Compound  Space group  Case  Theory  Calculated bandgap [eV]  measured
cubic Ni3CuO  No. 221  -  WC  0.0  -
tetragonal CaMgSn2Al  No. 119  on the lattice of CaMgGa2Al  HSE06  0.0  -
orthorhombic ordered CaAl1.5Ga2.5  No. 38  +3% biaxial strain in the (010) plane, other dimensions held  LDA  0.0  -
Ag3PSe4  Pmn21  -1.5% biaxial strain in the (001) plane  r2SCAN  0.9  -
rhombohedral zinc telluride  No. 166  -  HSE06+D3(BJ)  1.5  ZnTe (F-43m): band gap = 2.26 eV (bulk)
orthorhombic BeMg2SeTe2  No. 44  +2.4% biaxial strain in the (010) plane  HSE06  2.7  -
orthorhombic NbV2Ge2Si4  No. 42  -  HSE06  0.0  -
orthorhombic ordered Hf1.5Ti0.5CrSi2  No. 38  +2% uniaxial strain along [100]  HSE06  0.0  -
Y2Ir6B  Fm-3m  -1% biaxial strain in the (001) plane  HSE06  0.0  -
Ti2Ni2SiGe  P21/m  at 8 GPa  LDA  0.0  -
monoclinic Pt2NiAgCu8  No. 10  -  r2SCAN  0.0  -
PtSn2Nb2S10  P-3m1  at 4 GPa  HSE06+D3(BJ)  0.0  -
cubic stannous telluride  No. 221  -  PBEsol  0.0  SnTe (rock-salt, Fm-3m): band gap = 0.3 eV (0 K, direct)
tetragonal PbSrTi2O6  No. 123  at 4 GPa  HSE06  3.2  Pb0.5Sr0.5TiO3 (alloy): optical gap = 3.55 eV (film)
monoclinic SbTeSe4  No. 5  -  rev-vdW-DF2  0.0  -
triclinic CuBiW2O8  No. 1  -  evGW0@PBEsol  2.5  band gap = 1.97 eV (powder, band-edge photoluminescence)